Compound & Space group & Method & Result & experimental value \\
\hline
diamond cubic Si & Fd-3m & r²SCAN & Hill shear modulus 69.38 GPa; VRH-averaged elastic modulus E 168.2 GPa; C11 168.7 GPa; C12 61.79 GPa; C44 82.58 GPa; Voigt-Reuss-Hill Poisson ratio ν_VRH 0.212 & shear modulus = 68.1 GPa (treated as isotropic solid), Young's modulus = 162 GPa, C11 = 165.6 GPa (298 K), C12 = 63.94 GPa (300 K), C44 = 79.57 GPa (diamond, 293 K), Poisson's ratio = 0.223 (isotropic aggregate from single-crystal elastic data) \\
In2TeSe & P6_3mc, No. 186 & LDA & Hill shear modulus 13.37 GPa; VRH-averaged elastic modulus E 34.40 GPa; C11 61.62 GPa; C12 19.53 GPa; C13 13.40 GPa; C33 35.66 GPa & - \\
SrCaMg4 & P6_3mc, No. 186 & PET-MAD-S 1.6 (machine-learned potential) & Hill shear modulus 17.77 GPa; VRH-averaged elastic modulus E 43.36 GPa; Γ-point frequency of the computational cell's topmost phonon branch 250.3 cm⁻¹; formation energy referenced to the P63/mmc phases of SrMg2 and CaMg2 1.830 meV atom⁻¹; Voigt-Reuss-Hill Poisson ratio ν_VRH 0.220; speed of sound (longitudinal, polycrystalline) 4.913 km/s & - \\
MnFe2Ni3 & Pmmm, No. 47 & MEAM (force field) & Hill shear modulus 56.20 GPa; VRH-averaged elastic modulus E 152.2 GPa & - \\